* monoclinic AlPO4 (P21, no. 4), (001)-oriented surface, 13.5 Å thick film: DFT-HSE06 calculated lowest direct band-gap energy E_dir 6.252 eV
* AlN: TPSS calculated lowest direct band-gap energy E_dir 4.197 eV [measured: band gap 6.28 eV (hexagonal, 0 K)]
* monoclinic ordered GaTe0.5Se0.5 (Cm, no. 8), two-dimensional crystal, number of layers: 2: HSE06@PBE calculated lowest direct band-gap energy E_dir 1.907 eV [measured: GaTe0.5Se0.5 (alloy, monoclinic, C2/m): band gap 1.8 eV (nanostructure, photoluminescence)]
* trigonal ordered In0.75Al0.25P (P3m1, no. 156), (11-20)-oriented surface, 10.2 Å thick film: PBEsol+D3 calculated lowest direct band-gap energy E_dir 1.684 eV [measured: In0.75Al0.25P (alloy, P63mc): band gap 2.05 eV (nanostructure, 300 K, cathodoluminescence)]
* R8 Ge, (11-20)-oriented surface, hydrogen-terminated film, 17.3 Å thick: DFT-PBE (remark: doubtful: the gap is so narrow that the bands may be crossed or inverted) calculated lowest direct band-gap energy E_dir 0.134 eV
* orthorhombic In2GaP3 (Imm2, no. 44), (100)-oriented surface, 8.0 Å thick film: HSE06@PBE calculated lowest direct band-gap energy E_dir 2.061 eV
* rhombohedral ordered MgS0.6Se0.4 (R3m, no. 160), (11-20)-oriented surface, 8.2 Å thick film: DFT-PBE calculated lowest direct band-gap energy E_dir 3.014 eV
* cubic Ba2YTaO6 (Fm-3m, no. 225): HSE06@PBE calculated lowest direct band-gap energy E_dir 5.160 eV [measured: band gap 4.6 eV (powder, diffuse reflectance)]
* monoclinic ordered Hf0.5Zr0.5S2 (C2/m, no. 12), two-dimensional crystal, number of layers: 2: DFT (LDA) calculated lowest direct band-gap energy E_dir 0.926 eV
* tetragonal In3PSb2 (I-4m2, no. 119), (100)-oriented surface, 6.8 Å thick film: DFT-PBE calculated lowest direct band-gap energy E_dir 0.495 eV
* trigonal Sn2GeSeTe2 (P3m1, no. 156): HSE06@PBE calculated lowest direct band-gap energy E_dir 0.545 eV
* trigonal Zn3SSeTe (P3m1, no. 156): PBE0@PBE calculated lowest direct band-gap energy E_dir 1.858 eV
* BaCdPF (P4/nmm), (100) surface, 13.1 Å film: DFT-HSE06 calculated lowest direct band-gap energy E_dir 1.812 eV
* orthorhombic ordered Hf0.5Ti0.5O2 (P21212, no. 18), (010)-oriented surface, 10.1 Å thick film: DFT-PBEsol calculated lowest direct band-gap energy E_dir 2.928 eV
* InP, (110)-cut slab, ~8 Å thick, outermost P replaced by N: HSE06@PBE calculated lowest direct band-gap energy E_dir 0.323 eV
* monoclinic SnPtSSe3 (C2/m, no. 12), two-dimensional crystal, 1-layer-thick film: HSE06@PBE calculated lowest direct band-gap energy E_dir 1.798 eV